{"compound": "cubic BrK2O6Y", "space_group": "Fm-3m, No. 225", "system": "on the lattice of K2YO6I", "method": "r2SCAN", "lowest Γ-point phonon frequency excluding acoustic modes (imaginary reported as negative) [cm^-1]": 137.2, "birefringence (ne − no)": 0.000}
{"compound": "hexagonal Ge2PTi3Zr3", "space_group": "P-62m, No. 189", "method": "HSE06", "volume per atom [Å^3/atom]": 17.3}
{"compound": "Ca2CuS3", "space_group": "Immm", "method": "PBEsol", "calculated bandgap [eV]": 0.00}
{"compound": "cubic perovskite O3RbTa", "system": "on the lattice of KTaO3", "method": "r2SCAN50", "calculated Eg^dir [eV]": 7.119}
{"compound": "tetragonal CHf2N3Nb2", "space_group": "P4/mmm, No. 123", "method": "PBEsol", "bulk elastic modulus [GPa]": 302}
{"compound": "cubic Ba2NbO6Rh", "space_group": "Fm-3m, No. 225", "method": "PBEsol", "polycrystalline shear modulus in the Voigt-Reuss-Hill approximation [GPa]": 96.48, "Hill Young's modulus EH [GPa]": 245.9, "elastic stiffness c11 [GPa]": 343.7, "elastic stiffness c12 [GPa]": 100.6, "elastic stiffness c44 [GPa]": 82.62}
{"compound": "VRu2", "space_group": "Immm", "system": "-0.8% biaxial strain in the (100) plane", "method": "r2SCAN", "D(E) averaged from about 0.2 eV below to about 0.2 eV above EF [states/eV per atom]": 1.300, "avg. Fermi velocity vF [10⁵ m/s]": 3.468, "strain-induced change in total energy [meV atom⁻¹]": 2.408, "mean in-plane stress (negative in compression) [GPa]": -3.519}
{"compound": "orthorhombic K2Li4PSb", "space_group": "Pmm2, No. 25", "method": "r2SCAN", "lowest Γ-point phonon frequency excluding acoustic modes (imaginary reported as negative) [cm^-1]": 62.23}
{"compound": "monoclinic AsN6PZn4", "space_group": "Cm, No. 8", "system": "-1% biaxial strain in the (010) plane", "method": "PBEsol", "volume per atom [Å^3/atom]": 10.8}
{"compound": "monoclinic BiF8Na5", "space_group": "C2/m, No. 12", "method": "r2SCAN", "mean distance between the sodium site and the 6 closest atoms [Å]": 2.499}
{"compound": "B2Al2NAs2P", "space_group": "P1", "method": "RPA@r2SCAN", "ΔEf [eV/atom]": -0.38}
{"compound": "tetragonal As4CdGe2Zn", "space_group": "I-4, No. 82", "method": "PET-OMat-S (machine-learned potential)", "volume per atom [Å^3/atom]": 25.0}
{"compound": "orthorhombic AuCsHgTe2", "space_group": "Cmme, No. 67", "method": "HSE06", "ΔEf [eV/atom]": -0.58}
{"compound": "trigonal AgAlSe2", "space_group": "P3m1, No. 156", "method": "HSE06", "volume per atom [Å^3/atom]": 21.4, "experimental value": "AgAlSe2 (I-42d): volume 23.83 Å³/atom (diffraction)"}
{"compound": "orthorhombic ordered ZnS0.25Te0.75", "space_group": "Amm2, No. 38", "method": "PET-OMat-S (machine-learned potential)", "volume per atom [Å^3/atom]": 27.1}
{"compound": "tetragonal Br5IRb2Zr", "space_group": "I4mm, No. 107", "method": "TASK", "calculated Eg^dir [eV]": 3.310}
{"compound": "tetragonal GaInNa2Te4", "space_group": "I-42m, No. 121", "method": "PET-MAD-S 1.6 (machine-learned potential)", "remark": "without LO-TO splitting", "top zone-centre optical mode [cm^-1]": 214}
{"compound": "hexagonal SiSrZn", "space_group": "P63/mmc, No. 194", "method": "PBEsol", "volume per atom [Å^3/atom]": 23.1}
{"compound": "tetragonal Al2CaZn2", "space_group": "P4/mmm, No. 123", "method": "PBEsol", "elastic stiffness c33 [GPa]": 117.2, "elastic stiffness c44 [GPa]": 52.85, "ħω_p (directional average) [eV]": 6.035, "Drude plasma frequency for light polarized in the basal plane [eV]": 6.367, "intraband plasma energy for polarisation parallel to the c axis [eV]": 5.310, "direction-averaged ρλ [10⁻¹⁶ Ω m²]": 12.91}
{"compound": "rhombohedral Cl6Na2Ru", "space_group": "R-3, No. 148", "method": "rVV10", "remark": "without LO-TO splitting", "top zone-centre optical mode [cm^-1]": 310}
{"compound": "FrCsAt2", "space_group": "P4/mmm", "method": "PBEsol", "conduction-band effective mass [m0]": 0.20}
{"compound": "rhombohedral Mg3O6Sc2", "space_group": "R3m, No. 160", "method": "MACE-MPA-0+D3(BJ) (machine-learned potential)", "remark": "without LO-TO splitting", "top zone-centre optical mode [cm^-1]": 650}
{"compound": "orthorhombic LaNi4Zn", "space_group": "Cmmm, No. 65", "system": "on the lattice of LaPd4Zn", "method": "LDA (VWN)", "D(E) averaged from about 0.2 eV below to about 0.2 eV above EF [states/eV per atom]": 0.859}
{"compound": "TiNi2Si", "space_group": "P63/mmc", "method": "r2SCAN", "intrinsic resistivity at 300 K [μΩ cm]": 38.7}